Computed values

Compound & Space group & Case & Theory & Remark & Result & experimental value \\
\hline
SnPbP₂ & P3m1, #156 & - & PBE+D3(BJ) & - & volume per atom 30 Å³/atom & - \\
NbTaO₅ & Pm, #6 & +1.6% (001) biaxial strain & HSE06 & - & calculated minimum vertical band gap 3.391 eV & - \\
Al₆P₂As₃Sb & Cm, #8 & uniaxial [001] strain of +1.6% & HSE06 & - & calculated energy band gap 2.1 eV & - \\
SrGaSiH & P3m1 & - & PET-OMAD-S (machine-learned potential) & without LO-TO splitting & ω_max(Γ) 1077 cm^-1 & - \\
CoMoSi & Amm2, #38 & uniaxial strain ∥ [001]: +1.5%, transverse dimensions constant & PBEsol & - & N(E) within ~0.4 eV of E_F 0.693 states/eV per atom; total energy per atom referenced to zero strain 3.608 meV per atom; σ (uniaxial, tension positive) 6.530 GPa & - \\
HgGeO3 & R32 & -1% biaxial strain in the (0001) plane & WC & - & volume per atom 12 Å³/atom & - \\
MoTaS₂Se₂ & P6̄m2, #187 & - & r2SCAN & - & calculated energy band gap 0.0 eV & - \\
Ir₄Ta₂TiZrSi₄ & Pm, #6 & -3% (001) biaxial strain & WC & - & calculated energy band gap 0.0 eV & - \\
Mg₃GeO₄ & Cm, #8 & at 3 GPa & rev-vdW-DF2 & - & lattice parameter a 4.262 angstrom; cell length b 4.204 angstrom; length of lattice vector c 9.619 angstrom; D_calc 4.111 g/cm³; average nearest-neighbor distance ⟨d_NN⟩ 2.011 angstrom; avg. 1NN shell distance (Mg site) 2.098 angstrom & - \\
HgCd₂BeSe₄ & Pmm2, #25 & - & WC & - & E_form -0.5 eV per atom & - \\
InBiSe₂Te & - & 2D sheet, -0.5% in-plane biaxial strain & PBE & doubtful: the k-points may have missed a band edge, or a crossing of bands & VBM depth below vacuum 5.4 eV & - \\
Ni₃N₄ & Fd3̄m, #227 & fixed Ni₃O₄ cell & PBEsol & - & bulk modulus 217 GPa & - \\
H2CdO2 & Cm & - & LDA & - & calculated energy band gap 1.5 eV & H2CdO2 (P-3m1): band gap 4.45 eV (nanostructure, 40 nm, optical absorption) \\
gray tin (tin) & - & - & LDA & - & volume per atom 34 Å³/atom & volume 34.19 Å³/atom (diffraction) \\
ScGa₂BN₄ & Cm, #8 & - & PBEsol & - & lattice parameter a 11.26 angstrom; cell length b 3.089 angstrom; length of lattice vector c 5.353 angstrom; D_calc 4.953 g/cm³; average nearest-neighbor distance ⟨d_NN⟩ 1.768 angstrom; lattice parameter β (conventional cell) 115.2 ° & - \\
Sn₂W₂SSe₇ & P3m1, #156 & - & rev-vdW-DF2 & - & N(E) within ~0.4 eV of E_F 0.262 states/eV per atom & - \\
NiAs-type molybdenum mononitride & - & at 7.5 GPa & optB86b-vdW & - & volume per atom 10 Å³/atom & MoN (P63mc) at ambient pressure: volume 10.01 Å³/atom (diffraction) \\
potassium tetrasilicate & P1̄, #2 & uniaxial [100] strain of -2.4% & MACE-MPA-0 (machine-learned potential) & - & volume per atom 16 Å³/atom & unstrained K2Si4O9 (P63/m): volume 12.00 Å³/atom (diffraction) \\
Sn₂Pb₂RbCsO₇ & P3, #143 & uniaxial [11̄00] strain of +2% & PBEsol & doubtful: the cells may differ in a second way, such as a distortion that only some of them made, so their differences needn't come from the stated change & volume per atom 22 Å³/atom & - \\
zinc-blende cadmium(II) sulfide & F4̄3m, #216 & -1.5% (001) biaxial strain & PBE & doubtful & static relative permittivity 10 & unstrained CdS (wurtzite, P63mc): static permittivity 9.12 (one of two values listed) \\
chromium mononitride & I4/mmm, #139 & +2.4% (001) biaxial strain & LDA & - & volume per atom 8 Å³/atom & unstrained CrN (Fm-3m): volume 8.92 Å³/atom (diffraction) \\
CuPt-ordered Ga₀.₅Al₀.₅As & R3m, #160 & uniaxial strain ∥ [0001]: +3.6%, transverse dimensions constant & PBE & - & calculated minimum vertical band gap 0.421 eV & - \\
CuSiSb₂ & P4/mmm, #123 & at 4 GPa & PW91+SOC & - & volume per atom 20 Å³/atom & - \\
AlGa₃In₄N₈ & P4̄, #81 & +1% (001) biaxial strain & MACE-MPA-0 (machine-learned potential) & - & volume per atom 14 Å³/atom & - \\
rock-salt cesium fluoride & Fm3̄m, #225 & (001) in-plane biaxial strain of +3%, no out-of-plane cell relaxation & PBE & without LO-TO splitting & ω_max(Γ) 103 cm^-1 & CsF (Fm-3m): highest zone-centre phonon 127 cm⁻¹ (film, far-infrared transmission) \\
TiSiC₂ & P3m1, #156 & uniaxial [11̄00] strain of -2.4% & r2SCAN & - & calculated energy band gap 1.0 eV & - \\
Zn₂CdS₂Se & I4̄m2, #119 & uniaxial [100] strain of +2% & optB88-vdW & - & calculated energy band gap 1.1 eV & - \\
Na₃AsSe₃ & P2₁3, #198 & fixed Na₃SbSe₃ cell & PBE & - & average nearest-neighbor distance ⟨d_NN⟩ 2.701 angstrom; ⟨d⟩ from the As site to its 3 NNs 2.437 angstrom & - \\
corundum-type chromic oxide & - & - & PBE & not the ground state & volume per atom 10 Å³/atom & volume 9.64 Å³/atom (diffraction) \\
ordered VGe₀.₂₅Sn₀.₇₅ & P2/m, #10 & - & PET-OMat-S (machine-learned potential) & without LO-TO splitting & ω_max(Γ) 333 cm^-1 & - \\
SnFeLa₂O₆ & Fm3̄m, #225 & at 10 GPa & PBEsol+U & - & N(E) within ~0.2 eV of E_F 0.585 states/eV per atom; near-E_F spin polarization -88.27 %; maximum site-projected spin moment 3.958 μ_B & - \\
SnGe₄Si & P3m1, #156 & -1.5% (112̄0) biaxial strain & PBE & - & (112̄0) out-of-plane strain 0.839 % & - \\